DFT results

crystal, space group, functional, V/N [Å³ per atom], lab value
rhombohedral Ba2Ca(BO3)2, R-3m, r2SCAN meta-GGA, 13.8, Ba2Ca(BO3)2 (C2/m): volume = 13.76 Å³/atom (diffraction)
rhombohedral HgPt3Te2, R-3m, r2SCAN+rVV10, 25.7, -
rhombohedral SrCdGe2O6, R3, r2SCAN meta-GGA, 12.0, -
rhombohedral Rb3CuS2, R-3c, r2SCAN+rVV10, 33.5, -